C7H3Cl2NO4 (P-1): theory against experiment

Volume. Calculations give 12.35 Å³/atom with r2SCAN+rVV10. In the lab it is 13.21 Å³/atom (295 K, diffraction).